Computed values

LaAgCdSb2 [P3m1], at 2 GPa by PET-OMat-S+D3(BJ) (machine-learned potential) => volume per atom 26.9 Å^3/atom
GaSb2BAs4 [P3m1, no. 156] by LDA => volume per atom 23.0 Å^3/atom
Au2ZnSiTe4 [I-4, no. 82] by optPBE-vdW => volume per atom 30.6 Å^3/atom
SrCaZnGa [Amm2, no. 38] by PBEsol => volume per atom 27.3 Å^3/atom
Zr3Ti3Ge2Sb [P-62m, no. 189] by r2SCAN+SOC => volume per atom 18.9 Å^3/atom
V2MoCr [F-43m, no. 216] by HSE12s => volume per atom 13.0 Å^3/atom
InB3Sb2As2 [Amm2, no. 38], -1.5% biaxial strain in the (001) plane by r2SCAN => volume per atom 19.1 Å^3/atom
Ga4P3N [Pm-3m, no. 221] by PBEsol => volume per atom 14.9 Å^3/atom
TiTaSi [P4/nmm, no. 129] by HSE06 => volume per atom 16.4 Å^3/atom
Nb [Im-3m] by r2SCAN => volume per atom 18.0 Å^3/atom; vs measured: volume 17.98 Å³/atom (diffraction)
YInCu [I4mm, no. 107] by PBEsol => volume per atom 20.4 Å^3/atom
chalcopyrite CuGaTe2 [I-42d, no. 122], +2% uniaxial strain along [100] by r2SCAN => volume per atom 27.5 Å^3/atom